DFT results

crystal	space group	functional	result	lab value
LiGaS2	Pna21	LDA	V/N 19.0 A^3/atom	volume 20.01 Å³/atom (diffraction)
LuPrSe3	Cmcm, No. 63	MS2	unit-cell parameter a 4.013 Å; lattice constant b 13.014 Å; c lattice constant 9.916 Å	a = 4.005, b = 12.996, c = 9.865 Å (193 K, diffraction, on the paper's own axes)